BaSe3 (space group P-421m) by HSE06 -> calculated Eg (direct) 1.99 eV, density 5.38 g/cm³, E_compound − E_competing phases 1 meV per atom [experimental value: smallest direct gap = 1.7 eV (powder, optical absorption edge), density = 5.52 g/cm³ (BaS3 type, X-ray powder diffraction)]
AgCu2SbS4 (space group I-4) by HSE06 -> calculated Eg (direct) 0.48 eV
Na2TiGeO5 (space group P4/nmm) by HSE06 -> calculated Eg (direct) 5.51 eV
chalcopyrite As₂BeSn by HSE06 -> calculated Eg (direct) 1.53 eV, density 5.22 g/cm³, E_compound − E_competing phases -63 meV per atom
AsNa (space group No. 19) by HSE06 -> calculated Eg (direct) 1.22 eV
GaNaTe₂ (space group No. 140) by r2SCANh -> calculated Eg (direct) 1.21 eV, calculated Eg^SOC 0.96 eV, density 4.97 g/cm³, E_compound − E_competing phases 8 meV per atom
Al₄BeCl₂Na₈O₂₄Si₇ (space group No. 81) by HSE06 -> calculated Eg (direct) 5.92 eV
Ge₂SSe (space group No. 2) by HSE06 -> calculated Eg (direct) 1.54 eV [experimental value: Ge2SSe (alloy, Pnma): smallest direct gap = 1.38 eV (polarised absorption and photoreflectance)]